First-principles data

ZnAlBS4(110) surface (space group I-4)
functional: DFT-r2SCAN
surface energy: 0.63 J/m²

Sr5Mo2N7 (space group P-1)
functional: DFT-r2SCAN
shear modulus: 35 GPa
Young's modulus: 90 GPa

Ti2NbHg (space group P4/mmm)
functional: DFT-r2SCAN
volume: 18.1 Å³ per atom

BaPd2Ge (space group Pmmn)
functional: r2SCAN+rVV10
formation energy: -0.70 eV per atom

PrNi2Bi2(104) surface (space group P4/nmm), spin-paired calculation
functional: r2SCAN+rVV10
surface energy: 1.00 J/m²

Cu2MnTe3 (space group P21/m)
functional: DFT-r2SCAN
formation energy: -0.24 eV per atom

InSnBi (space group Pnma)
functional: r2SCAN+rVV10
volume: 29.1 Å³ per atom

FeCo5Ga2 (space group I4/mmm)
functional: DFT-r2SCAN
volume: 11.6 Å³ per atom

Ca4YSe5 (space group I4/mmm)
functional: DFT-r2SCAN
magnetic moment: 0.00 μB per atom

orthorhombic BaH2, temperature: 300, mass of: H, mass: 40.0
functional: Boltzmann equation in r2SCAN, with H's mass set to 40
mean lattice thermal conductivity at 300 K by the Boltzmann equation in r2SCAN, with one element's mass changed: 1.84 W/(m K)
lattice thermal conductivity in its best direction at 300 K by the Boltzmann equation in r2SCAN, with one element's mass changed: 1.88 W/(m K)
lattice thermal conductivity in its worst direction at 300 K by the Boltzmann equation in r2SCAN, with one element's mass changed: 1.79 W/(m K)
ratio of the best direction's lattice thermal conductivity to the worst's at 300 K by the Boltzmann equation in r2SCAN, with one element's mass changed: 1.05
mean lattice thermal conductivity with one isotope of each element at 300 K by the Boltzmann equation in r2SCAN, with one element's mass changed: 1.85 W/(m K)
mean width of the phonons, as a share of their frequency, at 300 K by the Boltzmann equation in r2SCAN, with one element's mass changed: 2.00 %

Co2(CO3)(OH)2 (space group P21/c)
functional: r2SCAN+U
volume: 8.9 Å³ per atom

PbSe2 (space group P-3m1)
functional: optB86b-vdW
density: 7.68 g/cm³
energy above competing phases: 244 meV/atom
states at Fermi level: 0.72 per eV per atom

GdCdSn(10-12) surface (space group P63/mmc)
functional: DFT-r2SCAN
surface energy: 1.00 J/m²

Sn2SiSe6 (space group C2/c)
functional: AMSET without the carriers' screening of phonons (r2SCAN's bands fitted to HSE06's, with spin-orbit coupling)
mobility of holes at 600 K by AMSET: 1 cm²/(V s)
peak power factor with holes at 600 K by AMSET: 1.8 μW/(cm K²)
Seebeck coefficient with 10¹⁹ holes per cm³ at 600 K by AMSET: 483 μV/K
peak figure of merit with holes at 600 K for an assumed lattice: 0.10
mobility of holes at 600 K by AMSET along the second-best axis: 2 cm²/(V s)
rate at which polar phonons scatter holes in the pure crystal at 600 K: 395.9 per ps

Cu3Mg2SbO6(10-11) surface (space group R-3c)
functional: DFT-r2SCAN
remark: may be polar
surface energy: 1.36 J/m²

Ba2SrCoV2F14 (space group C2/c)
functional: r2SCAN+U
shear modulus: 26 GPa
Young's modulus: 68 GPa

SrZrGe2O7 (space group C2), temperature: 300
functional: DFT-r2SCAN
lattice thermal conductivity along c at 300 K by the Boltzmann equation in r2SCAN: 2.80 W/(m K)

Ca3Zr2O7 (space group Cmcm)
functional: PBE0
electronic permittivity: 3.74
lowest optical vibration at Γ: -142 cm⁻¹
highest vibration at Γ, with the longitudinal shift: 797 cm⁻¹

ZnNiGe2O6 (space group C2/c)
functional: Boltzmann equation in r2SCAN+U
mean width of the phonons, as a share of their frequency, in r2SCAN+U at 300 K: 1.7 %

8H-SiC
functional: DFT-HSE06
lattice thermal conductivity in its best direction at 300 K by the Boltzmann equation in HSE06: 432.98 W/(m K)

CdAs2O6 (space group P-31m)
functional: DFT-r2SCAN
density: 5.97 g/cm³
energy above competing phases: -65 meV/atom
cohesive energy: 4.06 eV/atom

Th3CoPd2 (space group Cmcm), spin-paired calculation
functional: DFT-r2SCAN
formation energy: -0.56 eV per atom

CaB2C2(001) surface (space group I4/mcm)
functional: DFT-r2SCAN
work function: 1.30 eV

RbNa2HoI6 (space group C2)
functional: r2SCAN+rVV10
formation energy: -1.56 eV per atom

MnIn6Bi2 (space group Amm2), gap: HSE06, wavelength: 193, period: 100, width: 30, height: 150
functional: r2SCAN, with independent particles
film's refractive index n at 193 nm: 0.43
film's extinction coefficient k at 193 nm: 1.93

AgIn2AsTe2 (space group Cc)
functional: an independent-particle absorption spectrum (r2SCAN, shifted to HSE06's gap)
calculated height of the onset of absorption above the band gap: 0.11 eV
birefringence at 589 nm: 0.250
refractive index at 589 nm: 3.72

Mg5ZnO6 (space group C2/m)
functional: Boltzmann equation in r2SCAN
ratio of the best direction's lattice thermal conductivity to the worst's at 300 K by the Boltzmann equation in r2SCAN: 1.11
lattice thermal conductivity in its worst direction at 300 K by the Boltzmann equation in r2SCAN: 17.41 W/(m K)
mean width of the phonons, as a share of their frequency, at 300 K by the Boltzmann equation in r2SCAN: 1.24 %
mean lattice thermal conductivity at 300 K by the Boltzmann equation in r2SCAN: 18.16 W/(m K)

KLaS2 (space group R-3m)
functional: r2SCAN+rVV10
volume: 28.7 Å³ per atom
measured: volume = 28.79 Å³/atom (300 K, diffraction)

kermesite (Sb2OS2) (space group P-1)
functional: r2SCAN+rVV10
volume: 22.3 Å³ per atom
measured: volume = 21.36 Å³/atom (diffraction)

PbC4O4(112) surface (space group I4/mcm)
functional: r2SCAN+rVV10
surface energy: 0.50 J/m²

Y2SnTe (space group P4/mmm)
functional: r2SCAN+rVV10
magnetic moment: 0.00 μB per atom

NbO2 (space group P21/c)
functional: r2SCAN+rVV10
formation energy: -2.84 eV per atom
measured: NbO2 (I41/a): formation enthalpy = -796.2 kJ/mol (298 K)